DFT results

[rev-vdW-DF2] InSbSe [Cm]: calculated VBM–CBM gap = 0.80 eV
[HSE06] IrCo2Ni(11-20) surface [P-6m2], thickness t = 3.9 Å: density of states N(E) averaged over approximately EF ± 0.2 eV = 0.291 states/eV per atom, spin polarization around the Fermi energy = -13.52 %, maximum local spin moment = 2.369 Bohr magnetons
[MACE-MPA-0 (machine-learned potential)] YTiO3 [R3c]: isotropic shear modulus μ (Hill approximation) = 49.81 GPa, E_VRH = 134.5 GPa, highest Gamma-point phonon wavenumber of the calculated cell = 481.3 cm⁻¹, ΔE_mix vs. R-3c Ti2O3 and R-3c Y2O3 = 34.12 meV atom⁻¹, Poisson's ratio (Voigt–Reuss–Hill average) = 0.351, isotropic aggregate VP = 6.540 km s⁻¹
[r2SCAN] Ba3GeO [Pnma], (001) surface, 14.9 Å film: calculated VBM–CBM gap = 0.34 eV; vs experiment: bulk Ba3GeO (orthorhombic inverse perovskite, Pnma): band gap = 0.58 eV (ceramic, 300 K, diffuse reflectance)
[PBEsol] GeSi2(001) surface [Pmna], H-passivated thin film, t = 11.0 Å: E_vac − E_VBM = 4.64 eV
[r2SCAN] CoV(10-10) surface [P6_3/mmc], thickness t = 4.1 Å (remark: doubtful): WF = 4.54 eV
[MS0] LaN2 [I4/mmm], neutral vacant nitrogen site, 24-atom cell, La-rich growth conditions: formation enthalpy = -1.95 eV
[r²SCAN+rVV10] Au5Cu7 [C2/m], neutral oxygen at an interstitial site, 36 atoms/cell: density of states N(E) averaged over approximately EF ± 0.4 eV = 0.273 states/eV per atom